PET-OMat-S+D3(BJ) (machine-learned potential) predicts that LuTlPI [R3m] has a bulk modulus B<sub>0</sub> of 28 GPa.

Stillinger-Weber (force field) gives Cd<sub>2</sub>ZnS<sub>2</sub>Se [Imm2] (+3% uniaxial deformation along [100]) an energy difference ΔE with respect to the unstrained lattice of 6.663 meV atom⁻¹ and a uniaxial tensile stress (negative in compression) of 2.933 GPa.

LDA predicts that HfReS<sub>2</sub>Se<sub>2</sub> [P3m1] (cell parameters taken from MoReS<sub>2</sub>Se<sub>2</sub>) has a total density of states (TDOS) at E<sub>F</sub> of 0.841 states/eV per atom.

r2SCAN predicts that Ag3VO3 [I-43m] has a maximum spin magnetic moment on a single atom of 0.000 μ_B.

SevenNet-0 (machine-learned potential) predicts that 24R-silicon carbide has a formation energy per atom of -0.3 eV atom⁻¹. Experimentally, SiC (3C, F-43m) has a formation enthalpy of -64 kJ/mol, or -0.332 eV/atom.

PET-OMat-S (machine-learned potential) gives HfWN2 [P-6m2] a frequency of the lowest Γ-point optical mode (negative values denote imaginary frequencies) of 67.21 cm^-1.

LAK predicts that W2Re2S7Se [Pm] has a N(E) within ~0.4 eV of E<sub>F</sub> of 0.369 states/eV per atom.

r2SCAN predicts that Zr<sub>2</sub>Si<sub>3</sub>C<sub>3</sub>Sn<sub>2</sub> [R3m] has a formation energy per atom of 0.5 eV atom⁻¹.

GFN1-xTB (tight binding) predicts that wurtzite CuCl [P63mc] has a mean atomic volume of 21 Å3/atom. Experiment gives CuCl (P63mc) a volume of 21.25 Å³/atom (diffraction).

PBE0 gives H<sub>4</sub>GaNF<sub>4</sub> [I4/mcm] a theoretical band gap of 8.2 eV.

RPBE+D3 predicts that 8H-zinc sulfide (-1.5% biaxial strain parallel to (10-10), zero out-of-plane strain) has an electron effective mass of 0.19 m_e. Experimentally, unstrained ZnS (phase not stated) has an electron mass of 0.28 m_e (at Γ).

CHGNet 0.3.0 (machine-learned potential) gives La2FeTiO6 [P4/mmm] a mean atomic volume of 12 Å3/atom.